Computed values

1. Ga₂Th (I4₁/amd, #141): DFT (PBEsol) computed electronic band gap 0.00 eV; vs measured: band gap = 0 eV (Cc type, tetragonal, a metal, no gap)
2. YCo8O4(PO4)3F4 (P1): r²SCAN+U theoretical density 4.48 g/cm^3
3. Na2CN2 (C2/m): evGW0 from r²SCAN minimum direct band gap (evGW0) 6.77 eV
4. Bi₈Ga₁₅CoP₈ (C2, #5): r²SCAN+rVV10 max. atomic moment 1.86 μB, magnetization 0.03 T, spin polarization ratio at the Fermi energy (absolute value) 99 %, lowest energy among non-FM spin configurations, referenced to FM 11 meV per magnetic atom
5. CuSr₂Si (Amm2, #38): DFT (r2SCAN) theoretical density 3.94 g/cm^3, ΔE vs. competing phases 56 meV/atom, cohesive energy E_c 3.34 eV per atom, Fermi-level density of states 0.48 per eV per atom
6. Ga₃₁YO₄₈(012̄) slab (P1, #1): DFT (r2SCAN) E_surf 1.29 J/m²
7. CuLiCl₄(111) slab (P2₁/c, #14): r²SCAN+rVV10 E_surf 0.27 J/m²
8. Pt₃Ge₄ (R3̄m, #166), Clᵢ: DFT (r2SCAN) (remark: with the framework broken) binding energy of an extra chlorine atom to the host lattice -1.33 eV
9. V₂Ca₂O₇ (P1̄, #2): hybrid DFT (HSE06) computed electronic band gap 4.67 eV; vs measured: band gap = 2.67 eV (powder, UV-visible absorption edge)
10. Pd2TlIn2 (P-3m1): DFT (r2SCAN) enthalpy of formation -0.39 eV per atom
11. YP5 (P21/m): DFT (r2SCAN) electronic contribution to the dielectric constant from r2SCAN 11.35
12. Hf₄BaS₈ (R3̄m, #166): r²SCAN+rVV10 enthalpy of formation -1.94 eV per atom
13. Li5BrCl4 (R-3m), (10-14) surface: DFT (r2SCAN) E_surf 0.27 J/m²
14. Bi₃Sb (R3m, #160): r²SCAN+D4 theoretical density 8.97 g/cm^3, ΔE vs. competing phases 9 meV/atom, Fermi-level density of states 0.06 per eV per atom
15. Ca8Y7Bi8GaSe32 (Cm): DFT (r2SCAN) enthalpy of formation -1.49 eV per atom
16. Ba5SrIr4O18 (C2): hybrid DFT (HSE06) computed smallest direct gap 2.34 eV
17. SmPO4 (P6422): r²SCAN+rVV10 enthalpy of formation -3.28 eV per atom; vs measured: SmPO4 (monazite, P21/c): formation enthalpy = -1966 kJ/mol (powder, 298.15 K, high temperature drop solution calorimetry)
18. chalcopyrite InCuTe₂: hybrid DFT (HSE06) computed smallest direct gap 0.97 eV, bandgap calculated with spin–orbit coupling (SOC) 0.72 eV; vs measured: band gap = 0.95 eV, band gap = 0.96 eV
19. ZrMgO₃ (R3̄, #148): hybrid DFT (HSE06) computed electronic band gap 6.21 eV
20. Nb₈CrPr₇O₃₂ (C2, #5): DFT (r2SCAN) (remark: 4f moments left out; the magnetic order is undecided) magnetic moment per atom 0.06 μB per atom
21. Ni₅P₄O₁₆ (P1̄, #2): DFT (r2SCAN) volume 11.3 A^3/atom
22. HoAgTeS (P3m1): hybrid DFT (HSE06) (remark: 4f levels left out) computed smallest direct gap 2.72 eV
23. GeSi2Se6 (Ibam): DD-RSH-CAM with spin-orbit coupling computed electronic band gap 2.92 eV
24. Nb5Ga13 (Cmmm), (010) surface: DFT (r2SCAN) work function φ 4.28 eV
25. Mn2Al (I4/mmm): r²SCAN+rVV10 G 81 GPa, Young's modulus 188 GPa
26. olivine-type Mn2SiS4 (Pnma): DFT (r2SCAN) enthalpy of formation -0.98 eV per atom
27. Cr₂Y₂O₇ pyrochlore: hybrid DFT (HSE06) computed electronic band gap 1.98 eV
28. Pt₅Cr (Cmmm, #65): DFT (r2SCAN) volume 15.0 A^3/atom
29. PtSe (R3̄m, #166): r²SCAN+rVV10 G 30 GPa, Young's modulus 80 GPa
30. TiThGe₃(0001) slab (P6₃/mmc, #194): DFT (r2SCAN) E_surf 1.34 J/m²
31. MnCuAs (Pnma), interstitial Mg: DFT (r2SCAN) (remark: may include the filling of a band) voltage on addition of one Mg atom -0.92 V
32. 3C-SiC: G0W0 with the Wannier-Mott model (from r²SCAN) (remark: with the binding by the Wannier-Mott model) lowest direct excitonic transition energy from G₀W₀ and the Bethe–Salpeter equation 5.95 eV